First-principles data

| formula | symmetry | case | functional | remark | result | experiment |
|---|---|---|---|---|---|---|
| cobalt nickel silicide CoNi$_4$Si$_{10}$ | #166 | +1% uniaxial strain along [0001] | GFN1-xTB (tight binding) | - | mean atomic volume 14.7 Å^3/atom | - |
| indium aluminum nitride InAl$_5$N$_6$ | #8 | -1.5% uniaxial strain along [100], other dimensions held | PET-OMAD-S (machine-learned potential) | - | strain energy 2.615 meV/atom; σ (uniaxial, tension positive) -5.024 GPa | - |
| WSeTe | - | 2D sheet | PW91 | doubtful | E$_{vac}$ − E$_{CBM}$ 3.76 eV | - |
| zinc-blende InAs | F-43m | -0.8% biaxial strain in the (001) plane | GFN1-xTB (tight binding) | - | strain energy 0.481 meV/atom; average in-plane normal stress (+ tensile, − compressive) -0.335 GPa | - |
| lead tin selenide Pb$_2$SnSe$_3$ | #164 | - | RPBE | - | Hill shear modulus 26.47 GPa; Young's modulus (Voigt–Reuss–Hill average) 66.16 GPa; elastic tensor component C$_{11}$ 78.16 GPa; elastic tensor component C$_{12}$ 23.11 GPa; elastic tensor component C$_{13}$ 31.55 GPa | - |
| scandium manganese antimonide ScMn$_2$Sb$_2$ | #164 | +1.2% biaxial strain in the (0001) plane | AM05 | - | DOS within ~0.2 eV of E$_F$ 0.801 states/eV per atom; largest local spin magnetic moment μ$_{spin}$ 3.404 μ_B | - |
| GeSi$_5$C$_5$Sn | #156 | -0.5% biaxial strain in the (0001) plane | PET-OMat-S (machine-learned potential) | - | mean atomic volume 12.7 Å^3/atom | - |
| AgKB$_2$H$_8$ | #156 | - | revPBE | - | theoretical band-gap energy 3.56 eV | - |
| zirconium(IV) selenide | - | 2D sheet, on the lattice of SnSe2 | DFT (PBE) | - | ionization potential (IP) 5.78 eV | - |
| intermetallic YScFe$_4$ | #216 | - | revPBE | - | DOS within ~0.2 eV of E$_F$ 0.791 states/eV per atom; spin polarisation in the vicinity of the Fermi level 13.23 %; largest local spin magnetic moment μ$_{spin}$ 1.705 μ_B | - |
| monoclinic Cr2AlBi | P21 | - | DFT-LDA | - | lattice constant a 4.921 Å; lattice parameter b 5.055 Å; c-axis length 4.950 Å; theoretical density 9.169 g/cm^3; nearest-neighbor distance averaged over all atoms 2.525 Å; lattice parameter β (conventional cell) 90.80 deg | - |
| copper lead tin telluride Cu$_2$PbSnTe$_4$ | #82 | +2.4% biaxial strain in the (100) plane | DFT (PBEsol) | - | mean atomic volume 32.0 Å^3/atom | - |
| Mo$_2$Se$_3$Te | #156 | -3% biaxial strain in the (0001) plane | GW (G₀W₀@PBE) | doubtful | theoretical min. direct gap 1.558 eV | Mo2Se3Te (alloy, P63/mmc): optical gap 1.42 eV (1 layer, photoluminescence peak) |
| antifluorite disodium oxide | - | - | DFT (PBEsol) | - | Hill shear modulus 32.09 GPa; Young's modulus (Voigt–Reuss–Hill average) 78.89 GPa; elastic tensor component C$_{11}$ 107.8 GPa; elastic tensor component C$_{12}$ 18.91 GPa; elastic tensor component C$_{44}$ 25.75 GPa | - |
| silicon dicarbide | #164 | -0.5% biaxial strain in the (0001) plane | DFT (PBE) | doubtful: the gap is so narrow that the bands may be crossed or inverted | theoretical min. direct gap 2.031 eV | - |
| calcium strontium tin selenide CaSrSn$_2$Se$_6$ | #44 | - | AM05 | - | mean atomic volume 28.4 Å^3/atom | - |
| potassium rubidium cadmium oxide KRbCd$_2$O$_3$ | #166 | - | hybrid DFT (HSE06) | - | theoretical band-gap energy 0.81 eV | - |
| hafnium platinum silicide Hf$_3$Pt$_2$Si$_3$ | #63 | - | PW91 | doubtful: it includes the strain energy of another functional's geometry | E$_{form}$ -0.96 eV atom⁻¹ | - |
| tantalum(V) oxide | #25 | - | r2SCAN+rVV10 | - | directional harmonic mean hole mass ⟨1/m$_h$*⟩⁻¹ 1.800 m_0 | - |
| SnGeSe$_2$ | - | 2D sheet, +0.8% uniaxial strain in its plane, at right angles to a shortest lattice vector | DFT (PBEsol) | doubtful: the k-points may have missed a band edge, or a crossing of bands | ionization potential (IP) 4.21 eV | - |
| hafnium titanium nitride Hf$_2$Ti$_3$N$_5$ | #12 | -1.6% biaxial strain in the (001) plane | DFT (PBEsol) | - | mean atomic volume 10.0 Å^3/atom | - |
| intermetallic CaAl$_2$ | #139 | - | DFT-LDA | - | theoretical band-gap energy 0.00 eV | - |
| 1T-tin(IV) selenide | - | +0.75% uniaxial strain along [11-20] | hybrid DFT (HSE06) | - | theoretical band-gap energy 0.79 eV | unstrained SnSe2 (P-3m1): band gap 1.0 eV |
| CuAgYBaO$_5$ | #99 | +1% biaxial strain in the (001) plane, other dimensions held | PET-OMat-S (machine-learned potential) | - | strain energy 2.786 meV/atom; average in-plane normal stress (+ tensile, − compressive) 3.121 GPa | - |